First-principles data

PBEsol gives AlMnCr (I4mm) (remark: without LO-TO splitting) a highest Γ-point phonon frequency of 429 cm-1.
HSE06 gives BiNi3 (I4/mmm) (remark: doubtful: it relaxed to a cell whose proportions differ from the given one's by over 8%; without LO-TO splitting) a highest Γ-point phonon frequency of 228 cm-1.
PBEsol gives rock-salt indium(III) phosphide (remark: without LO-TO splitting) a highest Γ-point phonon frequency of 171 cm-1. When InP (zinc blende (B3), F-43m) is measured, the highest zone-centre phonon is 306.9 cm⁻¹ (confocal micro-Raman).
SevenNet-l3i5 (machine-learned potential) gives Fe5GaAl4 (P4/mmm) (remark: without LO-TO splitting) a highest Γ-point phonon frequency of 338 cm-1.